Simulation summary

tetragonal Ba₆ZrSnO₂ in P4/mmm, [001] axis strained uniaxially by +1% by DFT-LDA → a-axis length 5.326 Å, unit cell dimension c 10.91 Å, mass per unit volume 5.718 g cm⁻³, mean NN distance 2.895 Å, min. Ba–1NN distance 2.655 Å, longest Ba–neighbour distance in the first coordination sphere 2.801 Å
bismuthinite (Bi₂S₃) in Pnma, biaxially strained by +2.4% in the (001) plane by r2SCAN+D3(BJ) → a-axis length 11.62 Å, cell parameter along the b axis 4.077 Å, unit cell dimension c 10.90 Å, mass per unit volume 6.610 g cm⁻³, mean NN distance 2.656 Å, min. S–1NN distance 2.601 Å [experimental value: Bi2S3 (Pnma): a = 11.316, b = 3.971, c = 11.178 Å (diffraction, on the paper's own axes); unstrained Bi2S3 (bismuthinite, stibnite type, Pnma): density = 6.8081 g/cm³ (299 K, X-ray diffraction)]
Ta3Nb3Pb2 in R32, +1.2% biaxial strain in the (0001) plane by DFT (PBE) → a-axis length 7.781 Å, unit cell dimension c 8.947 Å, mass per unit volume 13.13 g cm⁻³, mean NN distance 2.778 Å, min. Pb–1NN distance 3.008 Å, longest Pb–neighbour distance in the first coordination sphere 3.028 Å
orthorhombic BaCoSO in Cmcm, [010] axis strained uniaxially by +0.75% by DFT (PBEsol) → a-axis length 3.880 Å, cell parameter along the b axis 12.59 Å, unit cell dimension c 6.012 Å, mass per unit volume 5.524 g cm⁻³, mean NN distance 2.227 Å, min. S–1NN distance 2.263 Å [experimental value: BaCoSO (Cmcm): a = 3.988, b = 12.755, c = 6.107 Å (X-ray powder diffraction, on the paper's own axes)]